Simulation summary

When Ti8C4NO3 [R-3m] is calculated with PBEsol+DMFT, the long-time d-shell moment in the paramagnet (maximum over sites) is 0.070 μB and the largest unscreened (instantaneous) d-shell local moment is 1.508 μB.

We ran DFT-LDA on a (0001)-oriented surface of Cr₃C₂ (chrome carbide) [R3̄c, rhombohedral] (slab thickness = 6.8 Å) and found that its electron affinity χ is 5.99 eV.

We ran OFR2 on a (101)-oriented surface of TaNbC₂ [I4₁/amd, tetragonal] (slab thickness = 11.9 Å) (remark: doubtful: it includes the strain energy of another functional's geometry) and found that its surface formation energy is 2.40 J/m2.

We ran rMS-RPBEl on an ultrathin sheet of CaMgSbI [R3̄m, rhombohedral] (1 layer thick) and found that its orientationally averaged effective hole mass (harmonic average) is 0.311 mₑ.

We ran HSE on Sr-site Ba in alpha-strontium cyanamide (1 in every 8 substituted) and found that its energy of substitution is 0.19 eV.

We ran r²SCAN on Sn₂Si₄C₅Ge [P2, monoclinic] and found that its calculated width of the largest electronic gap close to EF is 0.591 eV and its calculated energy of the lowest unoccupied state relative to the highest occupied state is 0.591 eV.

We ran r²SCAN+rVV10 on an ultrathin sheet of PbSnS₂ [P2₁/c, monoclinic] (1 layer thick) and found that its formation enthalpy is -0.52 eV atom⁻¹.

When CsKPtTe₂ [Imm2, orthorhombic] is calculated with GGA-PBEsol, the cell volume per atom is 34.8 Å^3/atom.

We ran MACE-MPA-0 (machine-learned potential) on a neutral Te vacancy (2-fold site) in TaPtTe5 [P21/m] (28-atom cell, from the pure elements) (remark: doubtful: it includes the strain energy of another functional's geometry) and found that its E_form is 1.05 eV.

We ran r²SCAN on O-site N (site 2 of 3) in KLaTi₂O₆ [Imm2, orthorhombic] (1 in every 24 substituted) and found that its M_tot per cell is 1 μB and its largest local spin magnetic moment μ_spin is 0.690 μB.

In the lab, PdGa5 (I4/mcm) shows a = 6.448, c = 10.003 Å (diffraction). When PdGa₅ [I4/mcm, tetragonal] is calculated with r²SCAN, the a-axis length is 6.433 Å and the length of lattice vector c is 9.929 Å.

When Cu₈Ge [I4/mmm, tetragonal] is calculated with GGA-PBEsol, the density of electronic states g(E) within roughly 0.4 eV on either side of the Fermi level is 0.321 states/eV per atom.

When Sn substituting for Ge (site 1 of 2) in Si4CGe3 [P-4m2] (1 in 12) is calculated with HSE, the density of electronic states g(E) within roughly 0.4 eV on either side of the Fermi level is 0.040 states/eV per atom.

When Cu₂InAlS₄ [Fmm2, orthorhombic] is calculated with GGA-PBEsol, the cell volume per atom is 19.3 Å^3/atom.

When a (112̄0)-oriented surface of CsO₃Br [R3m, rhombohedral] (slab thickness = 6.4 Å) is calculated with HISS+SOC, the VBM depth below vacuum is 7.90 eV.

When N-site C (site 3 of 4) in B₇N₄P₃ [Imm2, orthorhombic] (12.5% C substitution) is calculated with HSE, the calculated energy of the lowest unoccupied state relative to the highest occupied state is 0.000 eV.